Computed values

LaVO4 (space group P2_1/c, #14) by PBEsol+SOC → computed widest DOS gap near the Fermi level EF 3.635 eV, computed gap between the highest occupied and lowest unoccupied levels 3.635 eV; vs measured: band gap = 3.4 eV (monoclinic monazite, powder, 300 K, diffuse reflectance)